Calculated properties

AcKTe₂ [No. 225]; r2SCAN+rVV10; mass per unit volume 6.39 g cm⁻³; decomposition energy ΔE_d (compound minus competing phases) 161 meV atom⁻¹; E_coh 4.04 eV atom⁻¹
Cs2Sn2Te3 [I213]; DFT-HSE06; calculated direct band gap 1.26 eV
Ac2MnPdO6 [P21/c]; r2SCAN+U; volume 13 Å³ per atom
BaMgS₄Ti [No. 82]; DFT-PBE; ΔE_f -1.5 eV atom⁻¹
CrKO₆Ti₂ [No. 12]; r2SCAN+U; mass per unit volume 3.76 g cm⁻³; decomposition energy ΔE_d (compound minus competing phases) 37 meV atom⁻¹
magnesium perchlorate [No. 14]; DFT-r2SCAN; volume 13 Å³ per atom; vs experiment: volume 12.82 Å³/atom (296 K, diffraction)
Cu₂KS₄V [No. 40]; r2SCAN+rVV10; ΔE_f -1.0 eV atom⁻¹
CaBr₂·2H₂O [No. 12]; r2SCAN+D3; volume 17 Å³ per atom
F₈Ni₂Rb₃ [No. 51]; r2SCAN+U; volume 16 Å³ per atom
Ge₂O₇PdSr₂ [No. 15], species: CO2; DFT-r2SCAN; energy liberated on incorporation of CO₂ 1.31 eV per molecule; relative mass taken up as CO₂ in the first step 12.2 %
PtSiY [No. 187]; DFT-r2SCAN; ΔE_f -1.2 eV atom⁻¹
AgH₃Rb₂ [No. 14]; DFT-r2SCAN; volume 23 Å³ per atom
CsPaS3 [P63/mmc]; r2SCAN+rVV10; ΔE_f -1.8 eV atom⁻¹
MgCoNi2B2 [P62]; DFT-r2SCAN; mass per unit volume 6.31 g cm⁻³; decomposition energy ΔE_d (compound minus competing phases) -12 meV atom⁻¹; E_coh 5.03 eV atom⁻¹; density of states at the Fermi level 0.32 per eV per atom
AuMg₂ [No. 62]; DFT-r2SCAN; net spin moment 0.0 μB/atom
LiO₃Pa [No. 59]; DFT-r2SCAN; calculated direct band gap 3.67 eV
MgS₂Zn [No. 122]; DFT-r2SCAN; mass per unit volume 3.03 g cm⁻³; decomposition energy ΔE_d (compound minus competing phases) 26 meV atom⁻¹; E_coh 3.58 eV atom⁻¹
titanium nitride fluoride [No. 109]; DFT-HSE06; calculated E_gap 3.0 eV
CuGa₃Mn₄ [No. 139]; DFT-r2SCAN (remark: the magnetic order is undecided); net spin moment 0.0 μB/atom
Al₃CrO₈Zn₂ [No. 166]; r2SCAN+U; net spin moment 0.0 μB/atom
F₆TlZr [No. 148]; DFT-r2SCAN; volume 18 Å³ per atom
Be₂F₆NaRb [No. 2]; DFT-r2SCAN; volume 14 Å³ per atom
Mg(OH)F [Pnma]; AFQMC on cohesion (with the RPA's size correction); AFQMC atomization energy per atom 4.54 eV atom⁻¹; correlation share of E_coh 27 %
tin selenide [No. 186]; r2SCAN+rVV10; mass per unit volume 5.70 g cm⁻³; decomposition energy ΔE_d (compound minus competing phases) 56 meV atom⁻¹; E_coh 3.51 eV atom⁻¹; vs experiment: SnSe (Pnma): density 6.179 g/cm³, cohesive energy 619 kJ/mol, or 3.21 eV per atom (heats of formation)
GeNbO₆Y [No. 149]; DFT-r2SCAN; ΔE_f -2.8 eV atom⁻¹
As₂Au₃KTl₂ [No. 166]; DFT-HSE06; calculated direct band gap 1.14 eV
lead metaantimonate [No. 162]; DFT-PBE; B_0 92 GPa
MoO₆Ra₂Sr [No. 186]; DFT-HSE06; calculated direct band gap 3.91 eV
Cu₄Sc₃Si₄ [No. 71]; DFT-PBEsol; PBEsol orientation-averaged coefficient of linear thermal expansion α at 300 K in the full quasiharmonic approximation 11.5 10⁻⁶/K; degree of compensation of positive thermal expansion by NTE modes at T = 300 K, calculated with PBEsol 0.0 %
Na2ReBr6 [R-3]; r2SCAN+rVV10; ΔE_f -1.0 eV atom⁻¹
B₄H₈N₂O₇ [No. 43]; r2SCAN+rVV10; volume 8 Å³ per atom
Bi₂BrO₄Tl [No. 125]; r2SCAN+rVV10; volume 17 Å³ per atom